Calculated properties

SevenNet-0 (machine-learned potential) predicts that a neutral Hg vacancy (site 2 of 2) in CdHg3S2Te2 [Amm2] (32-atom cell, from the pure elements) has an energy of formation of 0.78 eV. r2SCAN meta-GGA gives PtPd5Ag4 (110) [No. 123] (5.9-Å-thick slab) an E_vac − E_F of 4.81 eV. r2SCAN meta-GGA predicts that the (010) surface of calcium dioxide (CaO2) [No. 33] (5.4-Å-thick slab) has a surface formation energy of 1.50 J/m². EAM (force field) gives Co4Pt5Ni4 [No. 87] a G_H of 54.92 GPa, a Hill-averaged Young's modulus of 151.0 GPa, a single-crystal elastic constant C11 of 246.7 GPa, a single-crystal elastic constant C12 of 169.3 GPa, a single-crystal elastic constant C13 of 183.1 GPa and a single-crystal elastic constant C33 of 248.6 GPa. PBE0 gives a C atom occupying a N lattice site (C_N) (next to 1 Zr) in Ba2ZrTiN4 [No. 99] (1 in every 16 substituted) a computed highest occupied to lowest unoccupied eigenvalue gap of 0.000 eV and a largest single-site spin moment (m_max) of 0.350 μB. mBEEF gives neutral Ag on the Sc site (Ag_Sc) in Sc2AgAl2 [No. 127] (30-site supercell) a DOS near E_F (about ±0.4 eV) of 0.627 states/eV per atom. PBEsol+DMFT gives the (10-10) surface of Ta2Fe3Co [P63/mmc] (8.1 Å film) a largest persistent d-electron local moment in the paramagnet of 1.918 μB, a maximum instantaneous local moment of a d shell of 2.427 μB and a mass enhancement m*/m of 2.513. HSEsol+SOC gives CaLa2Zn (001) [No. 71] (6.1-Å-thick slab) (remark: doubtful) a DOS near E_F (about ±0.2 eV) of 1.379 states/eV per atom. r2SCAN meta-GGA gives ZrAu2 (100) [No. 139] (8.9-Å-thick slab) a mean nearest-neighbour distance of 2.808 angstrom, a z_max − z_min of the slab's atomic positions of 7.066 angstrom and a min. internuclear distance of 2.762 angstrom. PET-OMat-S (machine-learned potential) predicts that Zr4GeC2As [No. 187] has a lowest ω_opt(Γ) (< 0 if imaginary) of 86.84 cm⁻¹. HSE06 hybrid DFT gives a Ta atom occupying a Sr lattice site (Ta_Sr) in B1 strontium monoxide (1 in every 16 substituted) (remark: doubtful: it includes the strain energy of another functional's geometry) a substitution energy E_sub of 5.48 eV. HSE06 hybrid DFT gives a S atom occupying an I lattice site (S_I) (site 1 of 2) in Ba4PbSeI2 [No. 10] (1 in every 8 substituted) a computed highest occupied to lowest unoccupied eigenvalue gap of 0.000 eV. HSE06 hybrid DFT gives Tl3TaS3Se [No. 160] a computed maximum bandgap in the neighbourhood of the Fermi energy of 2.953 eV and a computed highest occupied to lowest unoccupied eigenvalue gap of 2.953 eV. TM gives an Ag atom occupying a Mo lattice site (Ag_Mo) in TiTa2Mo6 [No. 162] (1 in every 18 substituted) (remark: doubtful: it includes the strain energy of another functional's geometry) a substitution energy E_sub of 2.17 eV. HSE06 hybrid DFT predicts that a S atom occupying an O lattice site (S_O) (next to 2 Zr) in gadolinium zirconate pyrochlore (1 in every 28 substituted) has a computed maximum bandgap in the neighbourhood of the Fermi energy of 4.513 eV, a computed highest occupied to lowest unoccupied eigenvalue gap of 4.513 eV, a net spin magnetisation per cell of 56 μB and a largest single-site spin moment (m_max) of 6.942 μB. r²SCAN+rVV10 gives Mo3WCr9 [No. 160] a DOS near E_F (about ±0.4 eV) of 1.071 states/eV per atom and a mixing enthalpy with respect to R-3m W4Cr9 and R-3m Mo4Cr9 of 1.487 meV/atom. BEEF-vdW gives Mg6Cd15SbTe20 [No. 8] (remark: doubtful: the moment doesn't fit the electron count, so bands are partly filled on this k-mesh) a largest single-site spin moment (m_max) of 0.083 μB. r²SCAN+rVV10 predicts that a nanosheet of NbWTe4 [No. 8] (number of layers: 1) has a cleaving energy of 0.40 J/m². r2SCAN meta-GGA gives Li4SSe [No. 123] a length of lattice vector a of 4.115 angstrom and a c-axis lattice parameter of 5.834 angstrom. HSE06 hybrid DFT gives the (10-10) surface of Y2RuFe3 [P63/mmc] (13.1 Å film) a net magnetic moment μ of 1.26 Bohr magnetons per atom. DFT (PBEsol) predicts that a neutral vacancy on the Nb sublattice (V_Nb) (site 7 of 7) in Nb13Rh3 [No. 38] (32-site supercell) has a DOS near E_F (about ±0.4 eV) of 0.892 states/eV per atom. optPBE-vdW gives a neutral vacancy on the Pt sublattice (V_Pt) (site 4 of 4) in Ca2MgPt7P3 [No. 119] (26-site supercell) a DOS near E_F (about ±0.4 eV) of 0.398 states/eV per atom. DFT (PBEsol) gives Y5SnSe4 (100) [No. 87] (18.3-Å-thick slab) an E_vac − E_F of 3.01 eV. HSE06+D3 gives ZnTeMoO6 [No. 18] a length of lattice vector a of 5.025 angstrom, a b lattice parameter of 5.237 angstrom, a c-axis lattice parameter of 8.999 angstrom, a density ρ of 5.398 g/cm3, a mean nearest-neighbour distance of 1.833 angstrom and an average interlayer spacing of 8.999 angstrom. When it is measured, a = 5.044, b = 5.264, c = 8.919 Å (293 K, diffraction, on the paper's own axes) and the density is 5.412 g/cm³ (orthorhombic, from X-ray cell). r²SCAN+SOC gives an In atom occupying an Al lattice site (In_Al) in Y4AlS3 [No. 65] (1 in every 4 substituted) a DOS near E_F (about ±0.4 eV) of 0.346 states/eV per atom. r2SCAN meta-GGA gives a neutral vacancy on the Al sublattice (V_Al) (site 3 of 4) in InAlPSb [No. 8] (32-site supercell) an average nearest-neighbor outward relaxation at the defect site of -0.494 angstrom and a maximum displacement of a host atom from its unrelaxed position of 2.211 angstrom. r2SCAN meta-GGA gives La4AlGa3O12 [No. 2] (remark: doubtful: this method may have relaxed the cell to another structure than the given one) a static relative permittivity of 29.0. EAM (force field) predicts that Ta2W3Mo4 (11-20) [No. 164] (6.7-Å-thick slab) has a surface formation energy of 2.31 J/m². r²SCAN+rVV10 predicts that Sn4Bi2P (10-11) [No. 166] (3.7-Å-thick slab) (remark: doubtful: it includes the strain energy of another functional's geometry) has a surface formation energy of 0.60 J/m². DFT (PBEsol) predicts that TaCo2B4 (001) [No. 71] (12.4-Å-thick slab) has a surface formation energy of 2.89 J/m². r2SCAN meta-GGA predicts that Rb2CdF2Cl2 (100) [No. 139] (9.1-Å-thick slab) has a valence band maximum below the vacuum level of 6.40 eV. OFR2 gives TaV2Si6 (001) [No. 21] (19.2-Å-thick slab) an E_vac − E_F of 4.24 eV.